Calculated properties

Na2YCuSe3 (space group P6_3/mmc) | HSE06 | theoretical least direct gap 1.66 eV | density 4.42 g/cm³ | energy above competing phases -1 meV/atom
wurtzite ZnO (space group P63mc) | r²SCAN | energy of formation -1.63 eV/atom; vs observed: formation enthalpy -350.5 kJ/mol (wurtzite, 298.15 K)
CuS (space group F-43m) | r2SCAN+rVV10 | volume 17.0 Å³/atom; vs observed: CuS (P63/mmc): volume 17.04 Å³/atom (diffraction)
Li2ReO3 (space group R-3c) | r²SCAN | energy of formation -1.86 eV/atom
Eu3Pd4As4 (space group Pmmm) | r²SCAN (remark: the magnetic order is undecided) | net moment 0.00 μB/atom
BaTl2 (space group P6_3/mmc) | r²SCAN | bulk modulus 31 GPa
TlAg4CuSe3 (space group P2) | HSE06 | theoretical least direct gap 0.90 eV
Rb4Fe3Cl12 (space group I4/mmm) | r2SCAN+U+rVV10 | density 3.18 g/cm³ | energy above competing phases -5 meV/atom
K3Mn2Si2O8 (space group C2) | PBE | density 2.78 g/cm³ | energy above competing phases 56 meV/atom | cohesive energy 5.06 eV/atom | states at Fermi level 0.59 per eV per atom
LiCo2Pd4Cu (space group R-3m) | r²SCAN | energy of formation -0.12 eV/atom
Ba3Sn2O5(OH)4 (space group C2/m) | r2SCAN+rVV10 | shear modulus 49.5 GPa | Young's modulus 126 GPa
CoIr4Al5 (space group P4/mmm) | r²SCAN | energy of formation -0.95 eV/atom